formula	space group	case	functional	calculated smallest valence-to-conduction band gap at the same k-point [eV]	experiment
NaSnP	P63mc	+2% biaxial strain in the (10-10) plane	GW (G0W0 from PBE)	1.379	-
BaAl2HfO6	P4/mmm	at 2.5 GPa	HSE06@PBE	4.363	-
BiInSe3	-	sheet, +0.8% biaxial strain in its plane	HSE06@PBE	1.900	-
PbAg2O2	I41/amd	-	HSE06@PBE	2.226	-
V2O5	-	sheet	revPBE	1.804	-
AgO4I	I-42m	-1% biaxial strain in the (001) plane	HSE06+D3(BJ)	2.344	-
Ba2OBr2	Ibam	on the lattice of Ba2OI2	PBE0@PBE	5.407	-
cubic ZnIn2S4	Fd-3m	-	PBEsol	1.384	ZnIn2S4 (hexagonal, P63mc): band gap = 2.5 eV (powder, 300 K, UV-Vis diffuse reflectance)
Ta3VO10	Pm	-0.75% biaxial strain in the (100) plane	r2SCANh	2.866	-
GeSi5	Pmma	-	r2SCAN	0.890	-
ordered Ge0.25Sn0.75O2	C2/m	-	HSE06@PBE	2.741	-
HfO2	Pca21	+3% biaxial strain in the (001) plane	HSE06	6.240	unstrained HfO2 (phase not stated): smallest direct gap = 5.9 eV
α-CsCl	Pm-3m	+1.5% biaxial strain in the (111) plane, other dimensions held	GW (G0W0 from PBE)	7.790	unstrained CsCl (Pm-3m): band gap = 8.3 eV
AlB5N6	Amm2	at 6 GPa	PBE0@PBE	4.626	-
ordered Sn0.25Si0.75	P-4m2	-	vdW-DF-cx	0.487	-
GaAlSb2	R3m	-2% biaxial strain in the (0001) plane	HSE06@PBE	1.348	-
H4NF	P63mc	-1% biaxial strain in the (0001) plane	HSE06@PBE	8.528	-
SnGe2SiO8	C2	-	mBJ	5.131	-
TiPtS4	P2/m	on the lattice of ZrPtS4	PBE+D3(BJ)	0.454	-
rock-salt PbTe	-	-	HSE06	1.096	smallest direct gap = 0.32 eV (rocksalt, 300 K, direct)
brookite TiO2	Pbca	+2.4% biaxial strain in the (001) plane	GFN1-xTB (tight binding)	2.069	unstrained TiO2 (brookite, Pbca): band gap = 3.0 eV
Cs6OCl4	R-3c	-1% biaxial strain in the (0001) plane	LDA	1.871	-
Si3CO8	C2/m	-	HSE06@PBE	5.280	-
ordered W0.5Mo0.5O3	Imma	at 6 GPa	HSE06@PBE	1.827	-